## 2H-CuGaO₂, -0.5% biaxial strain in the (0001) plane
PET-OMAD-S (machine-learned potential) results
lowest optical phonon at the zone centre (negative if imaginary): 47.45 cm⁻¹

## Sr₂ZrSnO₆ (strontium zirconium tin oxide) in Amm2, orthorhombic
rigid-ion Morse (force field) results
bulk modulus: 168 GPa

## SnSrTi2O6 in P4mm
SevenNet-l3i5 (machine-learned potential) results
volume: 13.6 Å³ per atom

## Sc2BGe2 in I4/mmm
GGA-PBEsol results
density of states within about 0.2 eV of the Fermi level: 0.571 states/eV per atom

## As2 Ga7 P4 Sb1 in Cm, monoclinic
r²SCAN results
remark: doubtful
mean electron effective mass: 0.25 electron masses

## alpha-WO₃ in P4/ncc, tetragonal
r²SCAN results
volume: 13.5 Å³ per atom
measured: volume = 13.74 Å³/atom (diffraction)

## cubic ZrO₂, at 10 GPa
HSE06@PBE results
theoretical smallest direct gap: 5.759 eV
measured: ZrO2 (monoclinic, P21/c) at ambient pressure: smallest direct gap = 5.3 eV (electron energy loss spectroscopy)

## YScAlInN4 in Cm, +2.4% uniaxial strain along [001], other dimensions held
GGA-PBE results
remark: doubtful
hole mass (harmonic mean over directions): 0.467 m_e

## FePtNi in P3m1
r²SCAN results
net magnetic moment: 1.32 μB per atom

## BiRuO3 in R3c, +1.2% uniaxial strain along [0001]
GGA-PBEsol results
volume: 11.9 Å³ per atom

## K₄CdP₂ (potassium cadmium phosphide) in R-3m, rhombohedral, +3% uniaxial strain along [0001]
GGA-PBEsol results
theoretical band gap: 0.94 eV

## C1 N1 Ti1 V1 in P4/mmm, tetragonal, +2% uniaxial strain along [001], other dimensions held
GGA-PBEsol results
remark: doubtful
energy relative to the unstrained cell: 6.767 meV/atom